DFT results

formula; space group; system; functional; remark; result; expt.
LaAl3O6; C2/c; -; r2SCAN meta-GGA; -; volume 13.1 Å³ per atom; -
Y6GaS5; C2/m; -; r2SCAN+rVV10; -; volume 21.8 Å³ per atom; -
marcasite-type nickel diantimonide; -; -; r2SCAN meta-GGA; -; energy of formation -0.19 eV per atom; formation enthalpy -74.1 kJ/mol (ε)
Sr3Ir2O7; P2/c; -; r2SCAN+rVV10; -; volume 13.1 Å³ per atom; -
Mg3NF3; Pm-3m; -; r2SCAN meta-GGA; -; volume 10.6 Å³ per atom; volume 10.71 Å³/atom (diffraction)
LiCu3TiTe4; P-43m; -; r2SCAN+rVV10; -; net moment 0.00 μB per atom; -
NbMoB; Cmcm; -; RPBE; +1.20 eV and −0.35 eV on other faces; adsorption energy of C by RPBE 1.24 eV; -
C49 TiSi2; Cmcm; -; r2SCAN meta-GGA; -; bulk modulus 135 GPa; TiSi2 (Fddd): bulk modulus 148.9 GPa (single crystal, Hill average of Nakamura's measured elastic constants)
Zr3P; P4_2/n; (1 2 0) surface plane; r2SCAN meta-GGA; -; work function 3.50 eV; -
SrAg2Bi2; P4/nmm; (102) surface; r2SCAN+rVV10; -; work function 3.80 eV; -
CaLaCu4; Immm; -; r2SCAN meta-GGA; -; net moment 0.00 μB per atom; -
ScNb3O9; C2/c; -; PBE0; -; net moment 0.00 μB per atom; -
Ba2Cu2HfS5; C2/m; -; r2SCAN meta-GGA; -; "shear modulus 34 GPa; Young's modulus 85 GPa"; -
Pd3Zn; Pm-3m; (1 1 1) surface plane; r2SCAN meta-GGA; -; surface energy 1.36 J/m²; -
lithium niobate-type magnesium metagermanate; -; (01-15) surface plane; r2SCAN meta-GGA; -; surface energy 1.50 J/m²; -
corundum-type Mg4Nb2O9; -; Li_Mg center; the study of a defect (r2SCAN, against HSE06's band edges, with one trapped carrier's self-interaction removed); -; defect's formation energy in mid-gap, under the growth that favours it 0.38 eV; -
Sb2Se2S; Pnma; (1 0 0) surface plane, slab: large; the study of adsorption in HSE06 (starting from r2SCAN+rVV10's structures); -; adsorption energy of CO by HSE06 -0.01 eV; -
ZrTeS; P3m1; -; r2SCAN+rVV10; -; theoretical band gap of a free layer 0.16 eV; -
Sr3Ga2O6; P1; -; r2SCAN0; -; energy of formation -2.65 eV per atom; -
ordered Ca3Hg0.5Cd0.5F8; Fm-3m; no spin; r2SCAN+U; -; volume 13.5 Å³ per atom; -
LaTiGe3; P63/mmc; -; r2SCAN meta-GGA; -; energy of formation -0.78 eV per atom; -
Li3Zn2Ga9; Immm; -; r2SCAN meta-GGA; -; net moment 0.00 μB per atom; -
Mn4Ta2O9; P-3c1; -; r2SCAN+U; -; energy of formation -2.62 eV per atom; -
CaCoOS; P63mc; -; r2SCAN+U; -; bulk modulus 77 GPa; -